{"compound": "yttrium indium nitride (YIn₄N₅)", "space_group": "No. 119", "method": "HSE06", "calculated electronic band gap [eV]": 0.93}
{"compound": "Nowotny–Juza LiZnN", "system": "[111] axis strained uniaxially by +0.5%", "method": "PBEsol", "lattice constant a [Å]": 4.863, "D_calc [g/cm³]": 4.985, "average nearest-neighbor distance ⟨d_NN⟩ [Å]": 2.103, "smallest first-neighbour distance of zinc [Å]": 2.103, "longest Zn bond length in the first coordination shell [Å]": 2.113, "⟨ε_⊥⟩ [%]": -0.123, "experiment": "unstrained LiZnN (antifluorite type, F-43m): density 4.61 g/cm³; unstrained LiZnN (C1_b, F-43m): a = 4.877 Å (ordered)"}
{"compound": "Cs1 H4 N2 Rb1", "space_group": "No. 6", "system": "-3% equibiaxial strain in (001)", "method": "optB86b-vdW", "calculated smallest direct gap [eV]": 2.048}
{"compound": "hexagonal La₂O₃", "space_group": "No. 164", "system": "[11̄00] axis strained uniaxially by -0.75%", "method": "r2SCAN+SOC", "average volume per atom [A^3/atom]": 16.4, "experiment": "unstrained La2O3 (Ia-3): volume 18.62 Å³/atom (diffraction)"}
{"compound": "strontium palladium fluoride (SrPdF₆)", "space_group": "No. 166", "method": "r2SCAN", "mean clamped-ion dielectric constant": 2.921, "polarization-averaged long-wavelength refractive index": 1.709, "Δn (n_e − n_o)": 0.124}
{"compound": "barium strontium calcium antimonide (Ba₂SrCaSb₂)", "space_group": "No. 115", "method": "HISS", "remark": "without LO-TO splitting", "highest phonon wavenumber at q = 0 (without LO–TO splitting) [1/cm]": 176}
{"compound": "Fe₂CuPt intermetallic", "space_group": "No. 123", "method": "PBEsol+DMFT", "max. long-lived d moment (PM state) [μB]": 2.527, "maximum instantaneous local moment of a d shell [μB]": 2.757}
{"compound": "calcium yttrium sulfide (Ca₂YS₃)", "space_group": "No. 164", "method": "HSE06", "average volume per atom [A^3/atom]": 22.1}
{"compound": "VNi₃ intermetallic", "space_group": "No. 69", "method": "r2SCAN", "lattice constant a [Å]": 4.935, "cell parameter along the b axis [Å]": 4.936, "cell parameter along the c axis [Å]": 7.129, "D_calc [g/cm³]": 8.682, "average nearest-neighbor distance ⟨d_NN⟩ [Å]": 2.467, "average distance between V and its 12 nearest neighbours [Å]": 2.486}
{"compound": "yttrium silver sulfide (YAgS₂)", "space_group": "No. 164", "method": "DD-r2SCANH", "calculated smallest direct gap [eV]": 2.832}
{"compound": "In6AlN6Sb", "space_group": "R3m", "method": "MACE-MPA-0 (machine-learned potential)", "formation enthalpy [eV atom⁻¹]": -0.06}
{"compound": "hafnium cobalt nickel silicide (HfCoNiSi₃)", "space_group": "No. 160", "system": "8 GPa", "method": "PBEsol", "frequency of the lowest Γ-point optical mode (negative values denote imaginary frequencies) [1/cm]": 119.3}
{"compound": "barium silver arsenide (Ba₄AgAs)", "space_group": "No. 10", "method": "r2SCAN+SOC", "D(E) averaged from about 0.2 eV below to about 0.2 eV above E_F [states/eV per atom]": 0.868}
{"compound": "B1 ZnO", "system": "+0.75% equibiaxial strain in (110)", "method": "PBEsol", "average volume per atom [A^3/atom]": 9.8, "experiment": "unstrained ZnO (P63mc): volume 11.90 Å³/atom (293 K, diffraction)"}
{"compound": "Hf1 S6 Se4 Sn4", "space_group": "No. 156", "system": "-1.5% equibiaxial strain in (0001)", "method": "r2SCAN+D3(BJ)", "average volume per atom [A^3/atom]": 23.6}
{"compound": "Pb2 S1 Se1", "space_group": "No. 115", "method": "HSE06", "calculated electronic band gap [eV]": 1.14, "experiment": "PbS0.5Se0.5 (alloy, Fm-3m): band gap 0.33 eV (300 K)"}
{"compound": "Ti₂PdAg intermetallic", "space_group": "No. 225", "method": "PBEsol+SOC", "D(E) averaged from about 0.2 eV below to about 0.2 eV above E_F [states/eV per atom]": 1.572, "highest spin magnetic moment among all atomic sites [μB]": 0.372, "max. abs. orbital moment on a single atom [μB]": 0.002}
{"compound": "BaNbP2O8", "space_group": "C2/m", "system": "+1.5% uniaxial strain along [100]", "method": "MACE-MPA-0 (machine-learned potential)", "average volume per atom [A^3/atom]": 15.5}
{"compound": "CuGaCl4", "space_group": "I-4", "system": "+2% biaxial strain in the (001) plane", "method": "r2SCAN", "remark": "without LO-TO splitting", "highest phonon wavenumber at q = 0 (without LO–TO splitting) [1/cm]": 359}
{"compound": "AlHI", "space_group": "Immm", "method": "PBEsol", "frequency of the lowest Γ-point optical mode (negative values denote imaginary frequencies) [1/cm]": -194.8}
{"compound": "ruthenium tungsten aluminum nitride (RuW₂AlN₄)", "space_group": "No. 156", "method": "PBEsol", "D(E) averaged from about 0.2 eV below to about 0.2 eV above E_F [states/eV per atom]": 0.535, "modulus of rigidity (Hill average) [GPa]": 66.14, "Young's modulus (Voigt–Reuss–Hill average) [GPa]": 183.3, "C11 [GPa]": 305.2, "C12 [GPa]": 208.5, "C13 [GPa]": 228.0}
{"compound": "As2 B1 Rb3", "space_group": "No. 15", "system": "1.5 GPa", "method": "evGW@r2SCAN", "calculated smallest direct gap [eV]": 3.288}
{"compound": "strontium calcium hafnium oxide (SrCaHf₂O₆)", "space_group": "No. 26", "method": "r2SCAN", "static dielectric constant κ": 28.9}
{"compound": "Mn4Rh4BiSb3", "space_group": "P-43m", "method": "HSE03", "calculated electronic band gap [eV]": 0.00}